Calculated properties

Calculations on a Te dopant on a Se site (Te$_{\mathrm{Se}}$) in Ta$_3$WS$_6$Se$_2$ [No. 44] (1 in every 4 substituted) with r2SCAN+D3(BJ) yield a lattice parameter along the a axis of 3.324 Å, a lattice constant b of 25.05 Å, a c-axis length of 5.763 Å, an average distance from the dopant site to its 3 nearest neighbors of 2.772 Å and a relative change in volume per atom of 2.317 %.
Calculations on K$_3$PdH$_5$ [No. 127] with HSE06 yield a lattice parameter along the a axis of 7.407 Å and a c-axis length of 5.819 Å. In experiments on it, a = 7.432, c = 5.811 Å (diffraction).
With r2SCAN, we obtain for Cl substituting for O (5-fold site) in CdZnSnO4 [Pmma] (12.5% Cl) a lattice parameter along the a axis of 6.546 Å, a lattice constant b of 3.359 Å, a c-axis length of 8.822 Å and a relative change in volume per atom of 7.214 %.
Calculations on MnNbO$_4$ [No. 119] with PBEsol yield a lattice parameter along the a axis of 3.895 Å, a c-axis length of 9.407 Å, a mass per unit volume of 4.929 g cm⁻³, an average nearest-neighbour interatomic distance of 1.982 Å and a separation of the closest pair of atoms of 1.982 Å. In experiments on MnNbO4 (rutile, P42/mnm), the density is 5.02 g/cm³ (293 K, pycnometry).
With r2SCAN, we obtain for a Sn dopant on an As site (Sn$_{\mathrm{As}}$) (site 1 of 2) in Al$_3$As$_2$Sb [No. 186] (1 in every 16 substituted) a lattice parameter along the a axis of 4.127 Å, a c-axis length of 20.55 Å, an average distance from the dopant site to its 4 nearest neighbors of 2.602 Å and a relative change in volume per atom of 1.056 %.
With PBEsol, we obtain for InGa$_4$Bi [No. 191] a lattice parameter along the a axis of 4.785 Å, a c-axis length of 6.628 Å, a mass per unit volume of 7.617 g cm⁻³, an average nearest-neighbour interatomic distance of 2.916 Å and a separation of the closest pair of atoms of 2.762 Å.
Calculations on a Sb dopant on a Bi site (Sb$_{\mathrm{Bi}}$) (8-fold site) in CaCuBi$_2$ [No. 129] (1 in every 16 substituted) with r2SCAN yield a lattice parameter along the a axis of 4.531 Å, a c-axis length of 10.01 Å, an average distance from the dopant site to its 8 nearest neighbors of 3.314 Å and a relative change in volume per atom of -0.535 %.
With r2SCAN, we obtain for Co substituting for Mg in Mg2SiO4 [Fd-3m] (1 in 16) a lattice parameter along the a axis of 8.065 Å, an average distance from the dopant site to its 6 nearest neighbors of 2.083 Å and a relative change in volume per atom of 0.131 %.
With HSE06+D3, we obtain for vanadium oxytrifluoride [No. 36] a lattice parameter along the a axis of 8.277 Å, a lattice constant b of 5.959 Å, a c-axis length of 5.587 Å, a mass per unit volume of 2.987 g cm⁻³, an average nearest-neighbour interatomic distance of 1.670 Å and an average spacing between neighboring layers of 4.138 Å. In the lab, VOF3 (phase not stated) shows a density of 2.459 g/cm³ (293 K, pycnometry).
With HSE06, we obtain for MoInO$_4$ [No. 14] a lattice parameter along the a axis of 7.461 Å, a lattice constant b of 5.228 Å and a c-axis length of 7.483 Å.
Calculations on Tl$_2$WCl$_4$Br$_2$ [No. 12] with r2SCAN yield a lattice parameter along the a axis of 12.46 Å, a lattice constant b of 6.996 Å and a c-axis length of 7.000 Å.
With r2SCAN, we obtain for Cu$_3$BiO$_4$ [No. 223] a lattice parameter along the a axis of 5.693 Å.
Calculations on a Si dopant on a C site (Si$_{\mathrm{C}}$) (next to 4 Nb and 2 V) in Nb$_4$VC$_5$ [No. 12] (1 in every 15 substituted) with r2SCAN yield a lattice parameter along the a axis of 10.40 Å, a lattice constant b of 3.180 Å, a c-axis length of 7.725 Å and a relative change in volume per atom of 3.042 %.
With r2SCAN, we obtain for Mg$_6$La$_2$Ge$_3$ [No. 189] a lattice parameter along the a axis of 8.256 Å, a c-axis length of 4.373 Å, a mass per unit volume of 4.127 g cm⁻³, an average nearest-neighbour interatomic distance of 2.779 Å and a separation of the closest pair of atoms of 2.646 Å.
Calculations on MgNiO3 [R-3] with r2SCAN yield a lattice parameter along the a axis of 4.878 Å and a c-axis length of 13.52 Å.
Calculations on a Pb dopant on a Ta site (Pb$_{\mathrm{Ta}}$) in Ta$_2$Co [No. 140] (25% Pb doping) with r2SCAN yield a lattice parameter along the a axis of 6.157 Å, a c-axis length of 5.093 Å, an average distance from the dopant site to its 15 nearest neighbors of 3.032 Å and a relative change in volume per atom of 5.144 %.
With PBEsol, we obtain for BaSr8As6 [R-3] a lattice parameter along the a axis of 9.081 Å and a c-axis length of 20.22 Å.
Calculations on a Pt dopant on a Zn site (Pt$_{\mathrm{Zn}}$) in chalcopyrite zinc tin arsenide (1 in every 8 substituted) with r2SCAN yield a lattice parameter along the a axis of 5.863 Å, a c-axis length of 11.79 Å, an average distance from the dopant site to its 4 nearest neighbors of 2.414 Å and a relative change in volume per atom of 0.114 %.
With r2SCAN, we obtain for an Al dopant on a Fe site (Al$_{\mathrm{Fe}}$) in ScMnFe$_4$ [No. 216] (1 in every 16 substituted) a lattice parameter along the a axis of 6.958 Å, an average distance from the dopant site to its 6 nearest neighbors of 2.509 Å and a relative change in volume per atom of 0.291 %.
Calculations on a Ta dopant on a Zr site (Ta$_{\mathrm{Zr}}$) in 1T-zirconium ditelluride [No. 164] (1 in every 9 substituted) with r2SCAN+D3(BJ) yield a lattice parameter along the a axis of 3.946 Å, a c-axis length of 6.742 Å, an average distance from the dopant site to its 6 nearest neighbors of 2.821 Å and a relative change in volume per atom of -1.564 %.
Calculations on NdSeF [P4/nmm] with PBEsol yield a lattice parameter along the a axis of 3.992 Å, a c-axis length of 7.029 Å, a mass per unit volume of 7.180 g cm⁻³, an average nearest-neighbour interatomic distance of 2.670 Å and a separation of the closest pair of atoms of 2.512 Å. Experimentally, NdSeF (P4/nmm) has a = 4.02 Å (PbFCl type).
With r2SCAN, we obtain for N substituting for O (site 4 of 4) in MgTi2O4 [R3m] (1 in 16) a lattice parameter along the a axis of 5.877 Å, a c-axis length of 15.05 Å, an average distance from the dopant site to its 4 nearest neighbors of 1.999 Å and a relative change in volume per atom of 0.080 %.
Calculations on a Te dopant on a P site (Te$_{\mathrm{P}}$) in Cs$_2$PSe$_5$ [No. 2] (1 in every 4 substituted) with r2SCAN yield a lattice parameter along the a axis of 7.566 Å, a lattice constant b of 7.693 Å, a c-axis length of 10.39 Å, an average distance from the dopant site to its 4 nearest neighbors of 2.663 Å and a relative change in volume per atom of 2.385 %.
With r2SCAN, we obtain for Mg3Zn5S8 [P3m1] a lattice parameter along the a axis of 3.878 Å and a c-axis length of 25.42 Å.